K2Ce(PO4)2 (space group I41/amd) | RPBE | lattice constant a 7.002 Å | lattice constant c 18.133 Å; vs measured: a = 7.032, c = 16.68 Å (diffraction)
CeNi2Al3 (space group P6/mmm) | r2SCANh | net moment 0.16 μB/atom